Calculated properties

[DFT-PBE] Cs3KRb2Cl3Br3 in Cmm2, +3.6% biaxial strain in the (010) plane, other dimensions held: electron band mass = 0.36 mₑ
[DFT-PBE] As6 Bi1 Ni8 Sb1 in Fmm2: lattice parameter a = 7.471 angstrom, unit cell dimension b = 10.24 angstrom, cell length c = 13.08 angstrom, calculated density = 8.298 g cm⁻³, average nearest-neighbor distance ⟨d_NN⟩ = 2.455 angstrom, shortest bond length from Sb to its first coordination sphere = 2.546 angstrom
[MS2] Nb1 O6 Pb1 Sr2 in Fm3̄m (remark: doubtful: it includes the strain energy of another functional's geometry): formation energy from the elements = -2.43 eV atom⁻¹
[revPBE] Br6 Cr1 Fe1, 2D sheet, +1.6% biaxial strain in its plane (remark: not the ground state): ionisation energy = 6.32 eV
[DFT-r2SCAN] Ba2 Cu3 O8 Y1 in P4/mmm, +1% biaxial strain in the (001) plane: calculated bandgap = 0.00 eV
[rev-vdW-DF2] S2 Sn1 Zn1 in P6̄m2: volume = 27.6 Å³ per atom
[DFT-PBE] Ge1 S5 Se1 Sn2, 2D sheet: hole effective mass (harmonic mean over directions) = 0.439 mₑ
[DFT-PBE] Ba4 K1 O1 Sb3 in I4/mcm, -1% uniaxial strain along [001]: calculated bandgap = 1.03 eV
[DFT-PBEsol] Cr1 N3 Nb1 Ti1 in P3̄m1, +1.2% uniaxial strain along [0001] (remark: doubtful): E_strained − E_unstrained = 0.981 meV atom⁻¹
[Stillinger-Weber (force field)] zinc-blende ZnS in F4̄3m, +2% biaxial strain in the (001) plane: E_strained − E_unstrained = 4.011 meV atom⁻¹, mean in-plane stress (negative in compression) = 1.650 GPa
[DFT-PBEsol] Li6MgF8 in Fm-3m, +2% biaxial strain in the (110) plane, other dimensions held: E_strained − E_unstrained = 3.027 meV atom⁻¹, mean in-plane stress (negative in compression) = 2.615 GPa
[PET-MAD-S 1.6+D3(BJ) (machine-learned potential)] pyrite-type stannic oxide: volume = 11.0 Å³ per atom [expt.: SnO2 (P42/mnm): volume = 11.92 Å³/atom (diffraction)]
[DFT-r2SCAN] Ba2CaPb3O9 in P-3m1: formation energy from the elements = -1.81 eV atom⁻¹
[DFT-PBE] As2 Nd1 Ni2 in P4/nmm: lattice parameter a = 4.211 angstrom, cell length c = 9.464 angstrom [expt.: a = 4.047, c = 9.86 Å (diffraction)]
[DFT (LDA)] Sn4C3Ge in P-4m2: volume = 17.7 Å³ per atom
[PBE+U] F4 Li4 Ni3 O3 in I4/mmm: net magnetization = 0.00 μB per atom
[DFT-PBEsol] O5 Sn1 W1 in I4mm, at 10 GPa: volume = 17.1 Å³ per atom
[DFT-PBE] GeSb2Te4 in I-4m2: formation energy from the elements = -0.01 eV atom⁻¹ [expt.: GeSb2Te4 (layered tetradymite-like, R-3m): formation enthalpy = -79.14 kJ/mol, or -0.1172 eV/atom (298 K, silver-saturated, extrapolated from 455-505 K, EMF of galvanic cells)]
[LDA (VWN)] B1 niobium(IV) carbide: near-Fermi-level density of states (DOS, window half-width ≈ 0.2 eV) = 0.372 states/eV per atom, average v_F = 7.993 10⁵ m/s
[DFT-PBEsol] Fe3 Mn5 Pt8 in Amm2 (remark: not the ground state): calculated density = 14.89 g cm⁻³, average nearest-neighbor distance ⟨d_NN⟩ = 2.665 angstrom, lattice parameter a = 2.769 angstrom, unit cell dimension b = 5.554 angstrom, cell length c = 29.05 angstrom, average distance from the Mn site to its 12 nearest neighbors = 2.712 angstrom
[PET-MAD-S 1.6 (machine-learned potential)] Ag3Bi2ScSe6 in P-3m1: formation energy from the elements = -0.63 eV atom⁻¹
[DFT-PBE] Cd1 S3 Se3 Zn5 in Cm, -1% biaxial strain in the (001) plane: hole effective mass (harmonic mean over directions) = 0.341 mₑ
[DFT-r2SCAN] Al1 Cu1 in P4/mmm, -2.25% uniaxial strain along [110], other dimensions held (remark: doubtful: it relaxed to a cell whose proportions differ from the given one's by over 8%): calculated bandgap = 0.00 eV [expt.: unstrained Al1 Cu1 (body-centered orthorhombic): band gap = 0 eV (metallic, no gap)]
[optB88-vdW] manganese phosphorus trisulfide (MnPS₃) in C2/m, +2.4% biaxial strain in the (001) plane: largest on-site spin moment = 4.287 μ_B, E_strained − E_unstrained = 9.353 meV atom⁻¹, mean in-plane stress (negative in compression) = 2.933 GPa [expt.: unstrained MnPS3 (C2/m): ordered moment = 4.43 μB (for Mn, by neutron diffraction)]
[DFT-PBEsol] Al1 In2 Sb3 in P3̄m1: near-Fermi-level density of states (DOS, window half-width ≈ 0.2 eV) = 0.578 states/eV per atom
[optB88-vdW] Co1 Cu2 Mg1 O4 in Pm: calculated bandgap = 0.00 eV
[MACE-MPA-0 (machine-learned potential)] Ag1 Co1 in P3̄m1: volume = 14.7 Å³ per atom
[DFT-r2SCAN] beta-CdAu: formation energy from the elements = -0.20 eV atom⁻¹ [expt.: formation enthalpy = -37.8 kJ/mol]
[DFT-PBE] ReCoGe2 in P21 (remark: doubtful: it includes the strain energy of another functional's geometry): formation energy from the elements = 0.01 eV atom⁻¹
[DFT-PBEsol] Al1 Ce2 O6 Ru1 in P4/mmm: volume = 11.1 Å³ per atom
[r2SCAN+D3(BJ)] I3 P3 Ti2 in Pm: volume = 26.0 Å³ per atom
[PET-OMAD-S (machine-learned potential)] cubic perovskite rubidium tin iodide: formation energy from the elements = -1.01 eV atom⁻¹